Computed values

| formula | symmetry | case | method | remark | result | experimental value |
|---|---|---|---|---|---|---|
| Mg2VMn2O8 | Pmn21 | - | PBE+U | - | formation energy from the elements -2.40 eV/atom | - |
| InGa3N4 | Cm | - | DFT (PBEsol) | - | lattice parameter a 12.06 Å; b-axis lattice constant 3.264 Å; c-axis length 5.675 Å; D_calc 6.388 g/cm3; average nearest-neighbor distance 1.967 Å; conventional unit cell angle β 117.8 ° | - |
| TaNbMo2P4 | Amm2 | +3% biaxial strain in the (001) plane | DFT (PBE) | - | cell volume per atom 15.8 Å3/atom | - |
| SiC | P63/mmc | - | SCAN | - | cell volume per atom 8.3 Å3/atom | SiC (R3m): volume = 10.33 Å³/atom (diffraction) |
| AlB3P4 | Imm2 | - | r2SCAN+D3(BJ) | - | DOS within ~0.4 eV of E_F 0.159 states/eV per atom | - |
| Cu2TlSe2 | I4/mmm | - | DFT (PBEsol) | - | lowest q = 0 optical phonon frequency ν_opt (minus sign if imaginary) 40.42 cm⁻¹ | - |
| Mg3Hg4S2Se5 | R3m | - | PET-OMAD-S (machine-learned potential) | - | arithmetic mean of the Voigt and Reuss shear moduli 13.20 GPa; aggregate Young's modulus Y (VRH) 36.40 GPa; elastic stiffness c11 72.31 GPa; elastic stiffness c12 41.03 GPa; elastic stiffness c13 36.51 GPa; elastic stiffness c33 78.81 GPa | - |
| RbMgBi | P4/nmm | - | DFT (r2SCAN) | doubtful | orientationally averaged effective hole mass (harmonic average) 0.447 m_0 | - |